With WC, we obtain for ordered Ge0.25Si0.75C (P3m1) (uniaxial strain ∥ [0001]: +1.5%, transverse dimensions constant) a hole mass (harmonic mean over directions) of 0.567 m_e.
With MACE-MPA-0 (machine-learned potential), we obtain for VO2 (I4/mmm) (+1% biaxial strain in the (100) plane) an energy relative to the unstrained cell of 0.881 meV/atom and a mean in-plane stress, positive in tension of 0.590 GPa.
Calculations on LaTaO4 (Cmc21) (+1.2% (001) biaxial strain) with DFT-PBEsol yield a lattice constant a of 3.992 Å, a lattice constant b of 14.84 Å, a lattice constant c of 5.539 Å, a density of 7.771 g/cm³, a mean distance to the nearest neighbour of 2.027 Å and a shortest distance from Ta to its first shell of neighbours of 1.916 Å. Experimentally, LaTaO4 (Cmc21) has a = 3.946, b = 14.706, c = 5.664 Å (diffraction, on the paper's own axes).
With MACE-MPA-0 (machine-learned potential), we obtain for Al2NP (R3m) (+1.5% biaxial strain in the (0001) plane) a lowest optical phonon at the zone centre (negative if imaginary) of 158.1 cm⁻¹.
Calculations on ordered In0.625Al0.375N (C2/m) (C2/m ordering, 50% unlike pairs) with DFT-PBEsol yield a volume of 11 Å³ per atom.
Calculations on TiYAl2O6 (P-3m1) (+6.75% [1-100]/[0001] shear strain) with DFT-PBE yield a spin polarisation near the Fermi level of 100 %, a largest spin moment on one atom of 0.870 μB, an energy relative to the unstrained cell of 19.38 meV/atom and a shear stress of 8.210 GPa.
Calculations on 4H-ZnS with PBEsol+U yield a hole mass (harmonic mean over directions) of 0.400 m_e. As measured, ZnS (phase not stated) has a hole mass of 0.58 m_e.
Calculations on Ge3As4 (P31c) with SevenNet-l3i5 (machine-learned potential) (remark: without LO-TO splitting) yield a top optical phonon of 233 cm⁻¹.
With r2SCAN+SOC, we obtain for rock-salt ScSe (Fm-3m) a volume of 20 Å³ per atom. Experimentally, ScSe (Fm-3m) has a volume of 20.09 Å³/atom (diffraction).
Calculations on monoclinic TaTe2 (C2/m) (+2.4% (001) biaxial strain) with DFT-PBEsol yield a theoretical band gap of 0.0 eV. In the lab, unstrained TaTe2 (C2/m) shows a band gap of 0 eV (metallic, no gap).
Calculations on InGa2Al3Sb6 (Pm) with PET-OMat-S+D3(BJ) (machine-learned potential) yield an energy of formation of -0.1 eV per atom.
With PET-OMAD-S (machine-learned potential), we obtain for Cu4S2SeTe (R3m) (remark: without LO-TO splitting) a top optical phonon of 338 cm⁻¹.
With DFT (LDA), we obtain for BiCoS3 (P4mm) a volume of 19 Å³ per atom.
With DFT-PBEsol, we obtain for PtCrO2 (C2/m) (+3.6% uniaxial strain along [001]) a density of states within about 0.4 eV of the Fermi level of 0.244 states/eV per atom, a largest spin moment on one atom of 2.519 μB, an energy relative to the unstrained cell of 16.40 meV/atom and a uniaxial stress, positive in tension of 14.23 GPa.
Calculations on LiPtCu (Imma) with DFT-PBEsol yield a lowest optical phonon at the zone centre (negative if imaginary) of 34.49 cm⁻¹.
Calculations on SnSi4C3Ge2 (R3m) with DFT-PBE yield a density of states within about 0.2 eV of the Fermi level of 0.125 states/eV per atom.
With MACE-MPA-0 (machine-learned potential), we obtain for PbCdSnH2 (P3m1) (remark: without LO-TO splitting) a top optical phonon of 1340 cm⁻¹.
With DFT-PBE, we obtain for In3AlP2As2 (R3m) (uniaxial strain ∥ [1-100]: -1.5%) a volume of 26 Å³ per atom.
With SCC-DFTB (tight binding), we obtain for BC8 C (+2.4% (110) biaxial strain) a theoretical band gap of 3.9 eV. As measured, unstrained C (phase not stated) has a band gap of 5.33 eV (insulating carbon (diamond)).
With SevenNet-0+D3(BJ) (machine-learned potential), we obtain for 24R-SiC (R3m) (+1.2% [0001]/[1-100] shear strain) an energy relative to the unstrained cell of 0.493 meV/atom and a shear stress of 1.281 GPa.
Calculations on La2FeCoSi2 (P-4m2) (-2.25% (001) biaxial strain) with DFT-PBEsol yield a strain normal to the (001) plane of 2.670 %.
With revPBE, we obtain for Cu2SSe (P3m1) (-3% biaxial strain in the (100) plane, other dimensions held) a theoretical band gap of 0.0 eV.
Calculations on Pb2SnO3 (P21/m) (-3.6% uniaxial strain along [100]) with rev-vdW-DF2 yield a theoretical band gap of 0.4 eV.
With PBE+D3(BJ), we obtain for ordered InTe0.5Se0.5 (R3m) (-3% (0001) biaxial strain) a strain normal to the (0001) plane of 2.229 %.